## Nb2VRu6Zn3 (Immm)
GGA-PBEsol results
electronic DOS in a window of about ±0.4 eV centered on the Fermi energy: 0.808 states/eV per atom
Hill-averaged shear modulus G_H: 86.06 GPa
E_VRH: 231.1 GPa
highest phonon frequency at q = 0 for the cell used in the calculation: 255.6 cm^-1
mixing energy relative to NbRu2Zn and VRu2Zn in the Fm-3m structure: 3.013 meV per atom
ν_H: 0.343

## AuInBi (11-20) surface (P6_3mc, #186), 9.0 Å slab
DFT-LDA results
remark: doubtful: it includes the strain energy of another functional's geometry
E_surf: 0.48 J m-2

## Ba4SeSTe2 (Pmm2, #25)
HSE06 hybrid DFT results
remark: doubtful: the k-points may have missed a band edge, or a crossing of bands
computed band-gap energy: 2.25 eV

## Li7NbO6 (R3, #146), neutral Nb self-interstitial, cell size N_atoms = 28
r2SCAN meta-GGA results
net μ_spin per cell: 1 μB
largest on-site spin moment: 0.951 μB

## scheelite-type barium molybdate (I4_1/a, #88)
DSH results
computed largest spacing between adjacent energy levels near the Fermi level: 7.578 eV
computed ε(lowest unoccupied) − ε(highest occupied): 7.578 eV
measured: optical gap 4.43 eV (at an unstated temperature, by optical absorption, on a single crystal)

## HgZnC4N4S4 (P1), neutral C-on-N antisite, 28-atom cell
r2SCAN meta-GGA results
net μ_spin per cell: 1 μB
largest on-site spin moment: 0.163 μB

## Mn2Ag2AsS6 (110) surface (C2/m, #12), 15.2 Å slab
DFT-LDA results
remark: not the ground state
net spin moment: 0.51 μ_B/atom

## Ag7Cu (Cmmm, #65)
DFT-LDA results
electronic DOS in a window of about ±0.4 eV centered on the Fermi energy: 0.261 states/eV per atom

## In5AlP5Sb (P3m1, #156), P-site Ge (site 2 of 5), site fraction 1/15
r2SCAN meta-GGA results
a-axis length: 4.192 Å
cell length c: 20.77 Å
avg. dopant–NN distance (4 neighbors): 2.544 Å
relative change in volume per atom: 0.199 %

## Hf2PtSe3Te3, 2D sheet
HISS+SOC results
computed largest spacing between adjacent energy levels near the Fermi level: 0.878 eV
computed ε(lowest unoccupied) − ε(highest occupied): 0.878 eV

## Ba2Pt3 (110) surface (Cmce, #64), 7.3 Å slab
r²SCAN+D3(BJ) results
electronic DOS in a window of about ±0.2 eV centered on the Fermi energy: 0.470 states/eV per atom

## BaRhIrSn2 (100) surface (I-4m2, #119), 6.7 Å slab
GGA-PBEsol results
workfunction: 3.47 eV